Simulation summary

Cs₂AgAlCl₆ (Fm3̄m)
functional: PET-OMAD-S (machine-learned potential)
average volume per atom: 25.8 Å³ per atom

Ta₃Al (Cmcm)
functional: r2SCAN
average volume per atom: 17.3 Å³ per atom

cuprite dicopper oxide, +3% equibiaxial strain in (110)
functional: PET-OMAD-S+D3(BJ) (machine-learned potential)
average volume per atom: 12.1 Å³ per atom
measured: unstrained Cu2O (Pn-3m): volume 12.96 Å³/atom (diffraction)

ordered Ga₀.₇₅Al₀.₂₅Sb₀.₅As₀.₅ (Fmm2)
functional: PET-OMat-S (machine-learned potential)
average volume per atom: 26.9 Å³ per atom

Li₂Zn₃ (P3̄m1)
functional: SOGGA
average volume per atom: 15.1 Å³ per atom

SnGe (P3m1)
functional: revTPSS
average volume per atom: 28.9 Å³ per atom

Cs₂TeCl₄I₂ (I4/mmm), at 4.5 GPa
functional: PBEsol
average volume per atom: 29.5 Å³ per atom

SiGa (Amm2)
functional: HSE06
average volume per atom: 16.8 Å³ per atom

stannous oxide (Pmn2₁)
functional: rVV10
average volume per atom: 19.6 Å³ per atom
measured: SnO (P4/nmm): volume 18.13 Å³/atom (296 K, diffraction)

beta-cristobalite-type germanium oxide (I4̄2d), +2% equibiaxial strain in (001)
functional: PBEsol+D3
average volume per atom: 15.3 Å³ per atom
measured: unstrained GeO2 (P42/mnm): volume 9.21 Å³/atom (diffraction)

Ta₂VN₃ (Amm2)
functional: PBEsol
average volume per atom: 9.9 Å³ per atom

Sc2InAlN4 (R-3m), +2% uniaxial strain along [0001]
functional: PET-MAD-S 1.6 (machine-learned potential)
average volume per atom: 11.0 Å³ per atom